Simulation summary

TaTi2AlB (space group P4/mmm); DFT (r2SCAN); volume 16 Å³/atom
Y2CoNiSe6 (space group R-3); DFT-LDA; volume 19 Å³/atom
ScAuSe2 (space group R-3m); SevenNet-0 (machine-learned potential); volume 27 Å³/atom
AgCuZnSiTeSe3 (space group P1); r2SCAN+D4; volume 24 Å³/atom
La2AsTe (space group R-3m); r2SCAN+SOC; volume 32 Å³/atom
β-Co2As2O7 (space group C2/m), at 5 GPa; DFT (r2SCAN); volume 11 Å³/atom; vs observed: Co2As2O7 (P-1) at ambient pressure: volume 11.81 Å³/atom (295 K, diffraction)
Al5P3As2 (space group C2); DFT-LDA; volume 21 Å³/atom
Sc2HfIr2 (space group P-3m1), +0.75% uniaxial strain along [11-20]; DFT (PBEsol); volume 19 Å³/atom
NbOCl2Br (space group C2/m), at 4 GPa; PET-OMat-S+D3(BJ) (machine-learned potential); volume 21 Å³/atom
MgAu2Sn (space group P4/mmm); PBEsol+SOC; volume 19 Å³/atom
Cu2CdSiS2Te2 (space group Fmm2); N12; volume 23 Å³/atom
Hf2Pd3Ag (space group P4mm); DFT-LDA; volume 16 Å³/atom